[DFT-r2SCAN] orthorhombic Th4N4Se3 (#38): cell volume per atom = 20.9 Å3/atom
[DFT-PBE] hexagonal ThOF2 (#194): cell volume per atom = 13.2 Å3/atom
[DFT-r2SCAN] monoclinic Sr2CaSnSe4 (#8): cell volume per atom = 29.3 Å3/atom
[r2SCAN+U+rVV10] monoclinic MnCO3 (#13): cell volume per atom = 10.6 Å3/atom; vs experiment: MnCO3 (R-3c): volume = 10.32 Å³/atom (diffraction)
[r2SCAN+rVV10] orthorhombic Cs2PdI4Cl (#38): cell volume per atom = 40.3 Å3/atom
[DFT-r2SCAN] monoclinic Na3Fe2S4 (#8): cell volume per atom = 22.3 Å3/atom; vs experiment: Na3Fe2S4 (Pnma): volume = 21.00 Å³/atom (diffraction)
[r2SCAN+U] hexagonal KCrBr2F2 (#189): cell volume per atom = 22.6 Å3/atom
[DFT-r2SCAN] ZrMnCuBe3 (R3m): cell volume per atom = 11.7 Å3/atom